DFT results

compound; space group; case; measured; method; remark; result
S8SnTiW2; No. 12; -; -; r2SCAN+D3(BJ); doubtful: the cell and its end members may not have kept one structure; E_mix (ref. WSnS4 and WTiS4, both Imma) -5.255 meV atom⁻¹
Ge3O9Sb2; No. 176; sheet, 1-layer; -; MACE-MPA-0+D3(BJ) (machine-learned potential); -; cleavage energy Ecl 0.72 J m⁻²
Mo2SSe7Sn2; No. 156; -; -; rev-vdW-DF2; -; "cell parameter a 3.471 angstrom; cell length c 26.01 angstrom"
MgSiTe3; No. 160; sheet, 3L; -; rVV10; doubtful; WF 4.97 eV
zirconium diselenide; -; sheet; -; PBE; -; valence band maximum below the vacuum level 5.51 eV
SeTeW; No. 160; sheet, 2L; -; PBE+D3(BJ); -; cleavage energy Ecl 0.66 J m⁻²
CdZn4Se5; Cm; -; -; PBEsol; -; orientationally averaged effective hole mass (harmonic average) 0.273 m0
(110) As2In3P surface; No. 20; film thickness 17.1 Å; -; SevenNet-0 (machine-learned potential); -; surface energy σ 0.59 J m⁻²
InS; C2/m; -; InS (Pnnm): volume = 23.29 Å³/atom (diffraction); PBE+D3(BJ); -; mean atomic volume 23.0 Å3/atom
ScSnGeSbSe3S2; P3m1; -; -; HSE06; doubtful: it includes the strain energy of another functional's geometry; E_mix (ref. ScSnGeSbSe5 and ScSnGeSbS5, both P3m1) 30.85 meV atom⁻¹
As2In3Sb; No. 156; -; -; PBEsol; -; "cell parameter a 4.399 angstrom; cell length c 21.71 angstrom"
TiMoN; P3m1; (11-20) surface, 7.5 Å film; -; PBEsol; -; "mean nearest-neighbour (NN) spacing 2.010 angstrom; film thickness (nucleus to nucleus) 6.018 angstrom; minimum nearest-neighbour distance 1.917 angstrom"
GeAsSe; -; neutral Se-on-Ge antisite (site 1 of 2) in a sheet, 24-atom cell, from the pure elements; -; rSCAN; doubtful: it includes the strain energy of another functional's geometry; formation energy E_f 2.19 eV
(001) body-centered tetragonal indium surface; -; film thickness 6.7 Å; In (I4/mmm): work function = 4.12 eV; r2SCAN; doubtful; WF 4.27 eV
Au2Ti; No. 139; Ta on the Ti site (Ta_Ti), dopant: Ta, 11.1%; -; PBEsol; -; "cell parameter a 3.417 angstrom; cell length c 8.474 angstrom; average bond length at the dopant site (10 nearest neighbors) 2.813 angstrom; volumetric strain based on volume per atom 0.431 %"
(110) AgLiTe surface; No. 216; film thickness 4.6 Å; -; HSE06@PBE; -; theoretical minimum direct band gap 2.251 eV